First-principles data

With DFT-r2SCAN, we obtain for MnP-type ZrTe (space group Pnma) a volume of 25 Å³/atom. Experiment gives it a volume of 24.20 Å³/atom (293 K, diffraction).
Calculations on a neutral Ta-on-Sb antisite in Ti5TaSb2 (space group P-4m2) (32-atom cell, from the pure elements) with mBEEF (remark: doubtful: it includes the strain energy of another functional's geometry) yield a defect formation energy of 1.2 eV.
With DFT-r2SCAN, we obtain for substitutional Co on the Cu site (Co_Cu) (site 1 of 4) in Mg₃ZrCu₈ (space group P3m1) (1 of 24 replaced) a lattice constant a of 4.947 Å, a lattice constant c of 8.031 Å, a mean distance from the doped site to its 6 nearest neighbours of 2.476 Å and a change in volume per atom of 0.104 %.
With PBEsol+DMFT, we obtain for TiWCo₃Al₃ (space group P4̄m2) a largest lasting moment of a d shell in the paramagnet of 0.502 μB and a largest instantaneous moment of a d shell of 1.660 μB.
With DFT-r2SCAN, we obtain for V₃S₄ (space group P6₃/m) a lattice constant a of 9.089 Å and a lattice constant c of 3.233 Å. Experiment gives V3S4 (P63/m) a = 9.104, c = 3.297 Å (170 K, diffraction).
With r²SCAN+rVV10, we obtain for the (101̄0) face of MgCu₃Ga₂ (space group P6₃/mmc) (7.2 Å thick layer) a work function of 4.4 eV.
With r²SCAN+rVV10, we obtain for a nanosheet of Pb₃CdSSe₃ (space group Imm2) (2 layers thick) (remark: doubtful) an electron affinity of 3.6 eV.
Calculations on the (001) face of ordered Ge₀.₅Si₀.₅O₂ (space group P2₁/c) (7.0 Å thick layer) with AM05 (remark: doubtful: it includes the strain energy of another functional's geometry) yield a surface energy of 1.8 J/m2.